First-principles data

MACE-MPA-0 (machine-learned potential) run on Al₂NP in R3m, #160, -3% biaxial strain in the (0001) plane (remark: without LO-TO splitting) finished: highest optical phonon frequency at Γ = 628 cm^-1
PW91 run on NaGa₂ in I4/mmm, #139 (remark: without LO-TO splitting) finished: highest optical phonon frequency at Γ = 162 cm^-1
GFN1-xTB (tight binding) run on GeTi₃O₈ in P312, #149, -4.5% uniaxial strain along [0001] (remark: without LO-TO splitting) finished: highest optical phonon frequency at Γ = 949 cm^-1
non-SCC DFTB (tight binding) run on orthorhombic tridymite (silica) in C222₁, #20, +1.6% uniaxial strain along [100] (remark: without LO-TO splitting) finished: highest optical phonon frequency at Γ = 1241 cm^-1 [lab value: unstrained SiO2 (rutile (stishovite), P42/mnm): highest zone-centre phonon = 967 cm⁻¹ (Raman scattering)]